Q: What does PBEsol on HSE06 bands + spin-orbit coupling give for Al1 Ga2 In1 P4 (P-42m)?
A: The isotropically averaged electron mobility μe at 300 K is 321.0 cm²/(V s), the electron mobility in the ab plane at 300 K is 353.0 cm²/(V s), the c-axis electron mobility μn (300 K) is 257.1 cm²/(V s), the mean μe in the strained plane at 300 K is 353.0 cm²/(V s), the electron mobility perpendicular to the strained plane at 300 K is 257.1 cm²/(V s) and the hole mobility at 300 K averaged over x, y and z is 165.4 cm²/(V s).

Q: What does PBEsol on HSE06 bands + spin-orbit coupling give for 2H-WS2 (P63/mmc) (-1% uniaxial strain parallel to [1-100])?
A: The isotropically averaged electron mobility μe at 300 K is 244.9 cm²/(V s), the longitudinal electron mobility (parallel to stress, 300 K) is 245.6 cm²/(V s), the mean electron mobility transverse to the applied stress at 300 K is 244.5 cm²/(V s), the hole mobility at 300 K averaged over x, y and z is 835.8 cm²/(V s), the hole mobility along the stress direction at 300 K is 879.1 cm²/(V s) and the average hole mobility perpendicular to the stress at 300 K is 814.1 cm²/(V s).

Task: estimate the PBEsol on HSE06 bands + spin-orbit coupling result for Cd1 S2 Zn1 (P-4m2) (+1.6% uniaxial strain parallel to [001]).
Answer: isotropically averaged electron mobility μe at 300 K 407.2 cm²/(V s), longitudinal electron mobility (parallel to stress, 300 K) 412.9 cm²/(V s), mean electron mobility transverse to the applied stress at 300 K 404.4 cm²/(V s), hole mobility at 300 K averaged over x, y and z 43.35 cm²/(V s), hole mobility along the stress direction at 300 K 41.56 cm²/(V s) and average hole mobility perpendicular to the stress at 300 K 44.25 cm²/(V s)

Q: What does PBEsol on HSE06 bands + spin-orbit coupling give for CN (Pnnm)?
A: The isotropically averaged electron mobility μe at 300 K is 61.90 cm²/(V s), the mean μe in the strained plane at 300 K is 42.00 cm²/(V s), the electron mobility perpendicular to the strained plane at 300 K is 101.7 cm²/(V s), the hole mobility at 300 K averaged over x, y and z is 740.8 cm²/(V s), the μp (∥ strained plane, avg., 300 K) is 509.6 cm²/(V s) and the hole mobility μ⊥ at 300 K (perpendicular to the strain plane) is 1203 cm²/(V s).

Task: estimate the PBEsol on HSE06 bands + spin-orbit coupling result for Al1 B2 Ga1 N4 (Pm) (-1.5% isotropic strain within the (010) plane).
Answer: isotropically averaged electron mobility μe at 300 K 173.5 cm²/(V s), mean μe in the strained plane at 300 K 121.7 cm²/(V s), electron mobility perpendicular to the strained plane at 300 K 277.1 cm²/(V s), hole mobility at 300 K averaged over x, y and z 95.97 cm²/(V s), μp (∥ strained plane, avg., 300 K) 40.61 cm²/(V s) and hole mobility μ⊥ at 300 K (perpendicular to the strain plane) 206.7 cm²/(V s)

Q: What does PBEsol on HSE06 bands + spin-orbit coupling give for SrAl2C2 (P-3m1)?
A: The isotropically averaged electron mobility μe at 300 K is 180.5 cm²/(V s), the electron mobility in the ab plane at 300 K is 222.7 cm²/(V s), the c-axis electron mobility μn (300 K) is 96.14 cm²/(V s), the hole mobility at 300 K averaged over x, y and z is 58.19 cm²/(V s), the hole mobility within the (001) plane at 300 K is 70.08 cm²/(V s) and the hole drift mobility μp (∥ c, T = 300 K) is 34.39 cm²/(V s).

Task: estimate the PBEsol on HSE06 bands + spin-orbit coupling result for C3 Ge5 (I-42m) (remark: doubtful).
Answer: isotropically averaged electron mobility μe at 300 K 3073 cm²/(V s) and electron mobility in the ab plane at 300 K 3271 cm²/(V s)

Task: estimate the PBEsol on HSE06 bands + spin-orbit coupling result for Al1 O4 P1 (Cmmm).
Answer: isotropically averaged electron mobility μe at 300 K 239.3 cm²/(V s)

Q: What does PBEsol on HSE06 bands + spin-orbit coupling give for wurtzite AlP (P63mc) (-1% biaxial strain in the (0001) plane)?
A: The isotropically averaged electron mobility μe at 300 K is 260.4 cm²/(V s), the mean μe in the strained plane at 300 K is 315.2 cm²/(V s), the electron mobility perpendicular to the strained plane at 300 K is 150.9 cm²/(V s), the hole mobility at 300 K averaged over x, y and z is 118.1 cm²/(V s), the μp (∥ strained plane, avg., 300 K) is 134.7 cm²/(V s) and the hole mobility μ⊥ at 300 K (perpendicular to the strain plane) is 85.02 cm²/(V s).
Experimentally, unstrained AlP (zincblende, F-43m) has an electron mobility of 80 cm²/(V s) (300 K, high purity).

Q: What does PBEsol on HSE06 bands + spin-orbit coupling give for LiZnAs (P63mc)?
A: The isotropically averaged electron mobility μe at 300 K is 1199 cm²/(V s), the electron mobility in the ab plane at 300 K is 999.6 cm²/(V s), the c-axis electron mobility μn (300 K) is 1597 cm²/(V s), the hole mobility at 300 K averaged over x, y and z is 355.9 cm²/(V s), the hole mobility within the (001) plane at 300 K is 170.2 cm²/(V s) and the hole drift mobility μp (∥ c, T = 300 K) is 727.1 cm²/(V s).
Experiment gives LiZnAs (F-43m) an electron mobility of 4.8 cm²/(V s) and a hole mobility of 30 cm²/(V s) (1e+17 carriers per cm³, 295 K, Hall mobility, Hall effect).

Q: What does PBEsol on HSE06 bands + spin-orbit coupling give for 2H-WSe2 (+1% uniaxial strain parallel to [11-20])?
A: The isotropically averaged electron mobility μe at 300 K is 195.6 cm²/(V s), the longitudinal electron mobility (parallel to stress, 300 K) is 191.0 cm²/(V s), the hole mobility at 300 K averaged over x, y and z is 493.4 cm²/(V s), the hole mobility along the stress direction at 300 K is 601.7 cm²/(V s) and the average hole mobility perpendicular to the stress at 300 K is 439.2 cm²/(V s).
As measured, WSe2 (P63/mmc) has a hole mobility of 200 cm²/(V s) (single crystal, 1e+17 carriers per cm³, p-type, as-grown). As measured, unstrained WSe2 (P63/mmc) has an electron mobility of 100 cm²/(V s).

Task: estimate the PBEsol on HSE06 bands + spin-orbit coupling result for H1 Te1 Y1 (P-6m2) (-2.4% uniaxial strain parallel to [0001]).
Answer: isotropically averaged electron mobility μe at 300 K 640.9 cm²/(V s), longitudinal electron mobility (parallel to stress, 300 K) 277.7 cm²/(V s), mean electron mobility transverse to the applied stress at 300 K 822.4 cm²/(V s), hole mobility at 300 K averaged over x, y and z 734.8 cm²/(V s), hole mobility along the stress direction at 300 K 248.6 cm²/(V s) and average hole mobility perpendicular to the stress at 300 K 977.9 cm²/(V s)

Task: estimate the PBEsol on HSE06 bands + spin-orbit coupling result for ScInAl2N4 (P-4m2) (+0.8% biaxial strain in the (001) plane).
Answer: isotropically averaged electron mobility μe at 300 K 786.2 cm²/(V s), mean μe in the strained plane at 300 K 770.7 cm²/(V s), electron mobility perpendicular to the strained plane at 300 K 817.1 cm²/(V s), hole mobility at 300 K averaged over x, y and z 34.30 cm²/(V s), μp (∥ strained plane, avg., 300 K) 39.45 cm²/(V s) and hole mobility μ⊥ at 300 K (perpendicular to the strain plane) 24.00 cm²/(V s)

Q: What does PBEsol on HSE06 bands + spin-orbit coupling give for In1 N2 Sc1 (P4/nmm) (+1.5% isotropic strain within the (001) plane) (remark: doubtful)?
A: The isotropically averaged electron mobility μe at 300 K is 173.3 cm²/(V s) and the mean μe in the strained plane at 300 K is 260.0 cm²/(V s).

Q: What does PBEsol on HSE06 bands + spin-orbit coupling give for In1 S1 (Pnnm)?
A: The isotropically averaged electron mobility μe at 300 K is 97.11 cm²/(V s), the mean μe in the strained plane at 300 K is 119.7 cm²/(V s), the electron mobility perpendicular to the strained plane at 300 K is 51.95 cm²/(V s), the hole mobility at 300 K averaged over x, y and z is 64.85 cm²/(V s), the μp (∥ strained plane, avg., 300 K) is 52.34 cm²/(V s) and the hole mobility μ⊥ at 300 K (perpendicular to the strain plane) is 89.88 cm²/(V s).
When it is measured, the electron mobility is 50 cm²/(V s) (orthorhombic).

Task: estimate the PBEsol on HSE06 bands + spin-orbit coupling result for AlB2N3 (Cm) (at 8 GPa).
Answer: isotropically averaged electron mobility μe at 300 K 100.5 cm²/(V s)

Task: estimate the PBEsol on HSE06 bands + spin-orbit coupling result for Ge1 Si3 (P-6m2).
Answer: isotropically averaged electron mobility μe at 300 K 435.4 cm²/(V s), electron mobility in the ab plane at 300 K 608.2 cm²/(V s), c-axis electron mobility μn (300 K) 89.87 cm²/(V s), mean μe in the strained plane at 300 K 608.2 cm²/(V s), electron mobility perpendicular to the strained plane at 300 K 89.87 cm²/(V s) and hole drift mobility μp (∥ c, T = 300 K) 1475 cm²/(V s)